Simulation summary

Within DFT (PBEsol), α-germanium telluride is found to have an atomic volume of 27 Å3/atom. Experiment gives GeTe (Fm-3m) a volume of 27.27 Å³/atom (diffraction).
Within DFT (PBEsol), WMoS₂Se₂ [P6̄m2, hexagonal] is found to have a reciprocal of the direction-averaged inverse hole effective mass of 0.716 m₀.
Within HSE06@PBE, Ba₂PbSn₃O₉ [P4/mmm, tetragonal] is found to have a computed lowest direct bandgap of 2.872 eV.
Ga₅AlP₅As [Cm, monoclinic] was studied in DFT-LDA, where its reciprocal of the direction-averaged inverse hole effective mass equals 0.224 m₀.
Li₂BaTa₂O₇ [I4/mmm, tetragonal] (uniaxial strain ∥ [110]: +0.75%) was studied in DFT (PBEsol), where its E(ε) − E(0) equals 0.485 meV/atom and its applied uniaxial stress (σ > 0 for tension) equals 1.850 GPa.
TaTiO4 [Cmmm] was studied in r2SCAN meta-GGA, where its DOS within ~0.2 eV of EF equals 0.467 states/eV per atom, its spin polarization near the Fermi level equals 74.75 % and its largest atomic spin magnetic moment equals 0.562 μ_B.
wurtzite GaAs [P63mc] (+3% biaxial strain in the (0001) plane) was studied in GFN1-xTB (tight binding) (remark: without LO-TO splitting), where its highest optical phonon frequency at Γ equals 207 cm^-1. Measurements on GaAs (P63mc) find a highest zone-centre phonon of 267 cm⁻¹ (nanostructure, Raman scattering at room temperature).
Within DFT (PBE), PtCu₃ [Pmmm, orthorhombic] is found to have a length of lattice vector a of 2.720 angstrom, a lattice parameter b of 3.585 angstrom, a unit-cell edge length c of 5.304 angstrom, a density of 12.38 g/cc and an average nearest-neighbour interatomic distance of 2.575 angstrom.